lithium metaarsenate (LiAsO3) (No. 167) by PBEsol (remark: doubtful) => direction-averaged hole mass mh (harmonic mean) 1.356 m₀
Bi2RuFeO6 (No. 146) by SevenNet-0 (machine-learned potential) => arithmetic mean of the Voigt and Reuss shear moduli 27.08 GPa, Hill Young's modulus EH 73.41 GPa, single-crystal elastic constant C11 142.7 GPa, single-crystal elastic constant C12 97.42 GPa, single-crystal elastic constant C13 57.82 GPa, single-crystal elastic constant C33 92.66 GPa
alpha-quartz silica, biaxially strained by +1.2% in the (0001) plane by PBEsol => energy difference ΔE with respect to the unstrained lattice 0.448 meV/atom, avg. in-plane stress (+ = tension) 0.853 GPa
GeSi13 (No. 160) by GFN1-xTB (tight binding) => direction-averaged hole mass mh (harmonic mean) 0.295 m₀, arithmetic mean of the Voigt and Reuss shear moduli 45.82 GPa, Hill Young's modulus EH 116.2 GPa, single-crystal elastic constant C11 151.4 GPa, single-crystal elastic constant C12 53.12 GPa
CdMnS2 (No. 8) by PET-OMat-S (machine-learned potential) => mean atomic volume 24.1 A^3/atom
IrPt (No. 166) by r2SCAN => mean atomic volume 14.8 A^3/atom
SrAl2ZrO6 (No. 155) by SCAN (remark: doubtful) => direction-averaged hole mass mh (harmonic mean) 1.779 m₀
Ga2AlSb3 (No. 156) by PBE => computed bandgap energy 0.28 eV
Pb3Si3C4Ge2 (P3m1), at 20 GPa by PBE => mean atomic volume 15.1 A^3/atom
Be4SeTe3 (No. 115) by PET-OMAD-S (machine-learned potential) => arithmetic mean of the Voigt and Reuss shear moduli 41.73 GPa, Hill Young's modulus EH 102.5 GPa, single-crystal elastic constant C11 125.4 GPa, single-crystal elastic constant C12 21.63 GPa, single-crystal elastic constant C13 42.63 GPa, single-crystal elastic constant C33 101.7 GPa
delta-WN (P-6m2) by r2SCAN => mean atomic volume 10.2 A^3/atom; vs lab value: volume = 10.23 Å³/atom (diffraction)
Ag2HgSiO4 (Pc), +0.8% uniaxial strain along [010] by PBEsol => cell parameter a 5.374 Å, lattice constant b 6.230 Å, cell length c 8.508 Å, mass per unit volume 7.528 g/cc, average nearest-neighbor distance ⟨dNN⟩ 1.880 Å, distance from mercury to the closest atom in its first coordination shell 2.242 Å
tin selenide (SnSe), free-standing 2D crystal by PBE => direction-averaged hole mass mh (harmonic mean) 0.144 m₀
layered lithium niobite, uniaxially strained by -1.2% along [0001] by PBEsol => direction-averaged hole mass mh (harmonic mean) 0.609 m₀, energy difference ΔE with respect to the unstrained lattice 1.158 meV/atom, uniaxial normal stress (compression negative) -3.008 GPa
InB3P4 (No. 215), +2.4% [111] uniaxial strain, lateral dimensions fixed by PBE => energy difference ΔE with respect to the unstrained lattice 5.933 meV/atom, uniaxial normal stress (compression negative) 5.290 GPa
Li2BiNbO6 (Amm2), +3% uniaxial strain along [010], other dimensions held by PBE => direction-averaged hole mass mh (harmonic mean) 3.041 m₀, energy difference ΔE with respect to the unstrained lattice 2.438 meV/atom, uniaxial normal stress (compression negative) 1.899 GPa
Li2CdZnF6 (R3), +1.6% uniaxial strain along [11-20] by PBEsol => computed smallest direct gap 3.772 eV
GaAlN2 (P3m1), +0.8% biaxial strain in the (0001) plane by PBEsol => cell parameter a 3.172 Å, cell length c 10.14 Å, mass per unit volume 4.688 g/cc, average nearest-neighbor distance ⟨dNN⟩ 1.917 Å, distance from aluminum to the closest atom in its first coordination shell 1.900 Å, longest Al bond length in the first coordination shell 1.918 Å
Ga3Al5N8 (No. 8) by PBEsol => computed bandgap energy 3.21 eV
GeSi3O8 (No. 71) by PET-MAD-S 1.6 (machine-learned potential) => mean atomic volume 8.2 A^3/atom
InGaAlP3 (No. 8), biaxially strained by -0.8% in the (100) plane by GFN1-xTB (tight binding) => energy difference ΔE with respect to the unstrained lattice 1.274 meV/atom, avg. in-plane stress (+ = tension) -1.097 GPa
PdCoSi4 (No. 123) by PET-OMat-S (machine-learned potential) => arithmetic mean of the Voigt and Reuss shear moduli 42.97 GPa, Hill Young's modulus EH 116.3 GPa, single-crystal elastic constant C11 205.9 GPa, single-crystal elastic constant C12 81.65 GPa, single-crystal elastic constant C13 111.4 GPa, single-crystal elastic constant C33 171.3 GPa
CdMnTe2 (No. 6) by PBEsol => computed bandgap energy 0.95 eV; vs lab value: CdMnTe2 (alloy, F-43m): band gap = 2.1 eV (293 K, optical absorption edge)
barium monogermanide (BaGe) (No. 63), uniaxially strained by -2% along [100] by PBE => cell parameter a 4.994 Å, lattice constant b 12.35 Å, cell length c 4.363 Å, mass per unit volume 5.184 g/cc, average nearest-neighbor distance ⟨dNN⟩ 3.063 Å, distance from germanium to the closest atom in its first coordination shell 2.687 Å; vs lab value: BaGe (Cmcm): a = 5.057, b = 11.942, c = 4.299 Å (diffraction, on the paper's own axes)